DFT results

At the the study of doping limits (r2SCAN+rVV10, against HSE06's band edges) level, C$_4$H$_4$N$_2$S$_2$ [P2$_1$/c] shows an upper limit of the Fermi level under n-type doping, measured down from the CBM of 0.67 eV and a p-type pinning level E$_{pin}$ − E$_{VBM}$ of 1.32 eV.

According to r2SCAN+rVV10, Bi3 Sb1 Se6 [P2$_1$/m] has a modulus of rigidity (G) of 10 GPa and an elastic modulus (E) of 28 GPa.

According to DFT-r2SCAN, Heusler GdAu$_2$In (remark: the magnetic order is undecided) has a largest site-resolved magnetic moment of 7.08 μ_B, a magnetisation μ$_{0M}$ of 0.00 T, an absolute DOS spin polarization at E$_F$ of 0.00 % and a magnetic energy difference ΔE = E$_{other}$ − E$_{FM}$ (lowest-energy other order) of -2 meV per magnetic atom.

According to r2SCAN+rVV10, Ga1 La1 Te2 [P2$_1$/m] has an E$_{form}$ of -1.26 eV/atom.

At the RPBE level, the (001) surface of Hf2AlGe3 [Amm2] shows an E$_{ads}$(N) from RPBE of 0.02 eV.

At the DFT-r2SCAN level, Al1 Cu11 La1 [C2/m] shows a modulus of rigidity (G) of 42 GPa and an elastic modulus (E) of 113 GPa.

At the DFT-HSE06 level, BaLa7Mg5Nb3O24 [P1] (remark: without LO-TO splitting) shows a maximum zone-center phonon frequency (no LO-TO splitting) of 788 cm-1.

At the DFT-r2SCAN level, the (01$\bar{1}$2) face of Co1 Ga1 Mn1 [P$\bar{3}$m1] shows a work function of 4.58 eV.

According to DFT-PBEsol, Sn1 Y1 Zr1 [I4/mmm] has an E$_{form}$ of -0.66 eV/atom.

At the r2SCAN+rVV10 level, the (001) face of Ag2 Cd1 Ge1 Se1 Te3 [Cm] shows a γ$_{surf}$ of 0.34 J m-2.

At the optB86b-vdW level, As1 K2 P2 [Fmmm] shows a cell volume per atom of 28.9 Å3/atom.

At the HSE06+D3 level, Cd2ZnSe3 [Imm2] shows a net spin moment of 0.00 μ_B/atom.

At the DFT-PBEsol level, Ga1 N3 Ti4 [P6$_3$/mmc] shows an E$_{form}$ of -1.65 eV/atom.

According to DFT-r2SCAN, Ge1 La1 Sn1 [Cmcm] has a net spin moment of 0.00 μ_B/atom.

According to r2SCAN+rVV10, Cu2 Mg1 Si1 Te4 [I$\bar{4}$2m] has a ρ of 5.22 g/cm3, a formation energy ΔE$_{cp}$ relative to the most competing phases of 25 meV atom⁻¹ and a cohesive energy of 3.41 eV/atom.

At the DFT-r2SCAN level, Au8 Ba3 [Immm] shows an E$_{form}$ of -0.67 eV/atom.

According to DFT-r2SCAN, Y3MnNi8 [R3m] has a modulus of rigidity (G) of 55 GPa and an elastic modulus (E) of 146 GPa.

According to r2SCAN+rVV10, Ag12Zn12PdIn11Se36 [Cm] has a modulus of rigidity (G) of 16 GPa and an elastic modulus (E) of 45 GPa.

According to DFT-r2SCAN, 1T-chromium diselenide has a largest site-resolved magnetic moment of 2.67 μ_B, a magnetisation μ$_{0M}$ of 0.43 T, an absolute DOS spin polarization at E$_F$ of 52 % and a magnetic energy difference ΔE = E$_{other}$ − E$_{FM}$ (lowest-energy other order) of 9 meV per magnetic atom.

According to r2SCAN+U, F6 Rb2 W1 [P$\bar{3}$m1] has a computed minimum direct band gap of 2.28 eV.

According to DFT-r2SCAN, LaVO4 [I41/a] has a net spin moment of 0.00 μ_B/atom.

At the DFT-r2SCAN level, the (10$\bar{1}$7) face of Ca1 Mg4 Sn2 [R$\bar{3}$m] shows a non-dissociative NH$_3$ adsorption energy with the r2SCAN functional of -0.99 eV.

According to DFT-r2SCAN, Cu2 Te3 Ti1 [C2/m] has a computed energy band gap of 0.00 eV.

According to r2SCAN+rVV10, the (11$\bar{2}$3) face of As1 Bi1 Ge1 Zn1 [R3m] (remark: perhaps lowered by a distortion) has a γ$_{surf}$ of 0.32 J m-2.

At the DFT-r2SCAN level, B2 GdAl shows a mean E$_{vac}$ for a set of vacancies of 0.97 eV.

According to DFT-r2SCAN, tantalum dinitride [Pcca] has a ρ of 11.67 g/cm3, a cohesive energy of 6.11 eV/atom and a DOS at the Fermi level of 0.26 per eV per atom.

According to r2SCAN+rVV10, Al2 B1 Ni6 [Fm$\bar{3}$m] has a ρ of 7.29 g/cm3, a formation energy ΔE$_{cp}$ relative to the most competing phases of 16 meV atom⁻¹, a cohesive energy of 5.25 eV/atom and a DOS at the Fermi level of 0.52 per eV per atom.

At the DFT-r2SCAN level, the (310) surface of V3Si [P42/n] shows a work function of 4.16 eV. In the lab, V3Si (A15 (beta-tungsten structure), Pm-3n) shows a work function of 4.4 eV ((001) face, previous measurement quoted).

At the DFT-r2SCAN level, the (103) surface of Ni2Pd [I4/mmm] shows a γ$_{surf}$ of 1.72 J m-2.

According to DFT-r2SCAN, a neutral Ni vacancy in NiAsO4 [I41md] has a total magnetic moment change ΔM upon vacancy formation of -4 μ_B.

According to PET-MAD, the (111) surface of Zr2Zn3Al [Pmm2] has a MLIP molecular adsorption energy of CH$_4$ (MLIP-relaxed structures) of -0.44 eV.

At the DFT-r2SCAN level, the (211) face of Cd1 Mg1 P4 Sn2 [I$\bar{4}$] shows a γ$_{surf}$ of 0.78 J m-2.